First-principles data

Calculations on NiPd3Se6 (R3) with DFT (r2SCAN) yield a largest magnetic moment from the spin density integrated over an atomic sphere of 0.46 Bohr magnetons.

With DFT (r2SCAN), we obtain for V3Fe2Ga2 (R-3m) a largest magnetic moment from the spin density integrated over an atomic sphere of 1.98 Bohr magnetons.

When Cu2Te2O5Br2 (P-4) is measured, the ordered moment is 0.395 μB (single crystal, for Cu, 2 K, single-crystal neutron diffraction). Calculations on Cu2Te2O5Br2 (P-4) with r2SCAN+U yield a largest magnetic moment from the spin density integrated over an atomic sphere of 0.66 Bohr magnetons and an E(best non-AM order) − E(best AM order) of -1.4 meV per magnetic atom.

Calculations on YMn6Al6 intermetallic (Imm2) with DFT (r2SCAN) yield a largest magnetic moment from the spin density integrated over an atomic sphere of 3.14 Bohr magnetons and an E(best non-AM order) − E(best AM order) of -28 meV per magnetic atom.

Calculations on Sc8PtSn2 intermetallic (C2/m) with DFT (r2SCAN) yield a largest magnetic moment from the spin density integrated over an atomic sphere of 0.26 Bohr magnetons.

Calculations on MnB4 (manganese boride) (Pnnm) with DFT (r2SCAN) yield a largest magnetic moment from the spin density integrated over an atomic sphere of 0.74 Bohr magnetons, a mean spin splitting ⟨ΔEs⟩ of the filled bands (topmost 1 eV) of 0.038 eV, an average spin splitting in the lowest 1 eV of unoccupied states of 0.11 eV and an E(best non-AM order) − E(best AM order) of 4.1 meV per magnetic atom.

Calculations on AgNiAuF6 (silver nickel gold fluoride) (P-31c) with r2SCAN+U yield a largest magnetic moment from the spin density integrated over an atomic sphere of 1.75 Bohr magnetons.

With DFT (r2SCAN), we obtain for Fr2OsBrClF4 (Fmm2) a largest magnetic moment from the spin density integrated over an atomic sphere of 0.98 Bohr magnetons.

With DFT (r2SCAN), we obtain for antiperovskite MgCo3C a largest magnetic moment from the spin density integrated over an atomic sphere of 1.23 Bohr magnetons.

Calculations on La5Co2Cu2 intermetallic (Ima2) with DFT (r2SCAN) yield a largest magnetic moment from the spin density integrated over an atomic sphere of 0.38 Bohr magnetons, a mean spin splitting ⟨ΔEs⟩ of the filled bands (topmost 1 eV) of 0.019 eV and an average spin splitting in the lowest 1 eV of unoccupied states of 0.011 eV.

With r2SCAN+rVV10, we obtain for K2NiTiS4 (potassium nickel titanium sulfide) (C2/c) a largest magnetic moment from the spin density integrated over an atomic sphere of 1.29 Bohr magnetons.

With r2SCAN+rVV10, we obtain for Li2MgPaTe4 (P2/m) a largest magnetic moment from the spin density integrated over an atomic sphere of 0.87 Bohr magnetons.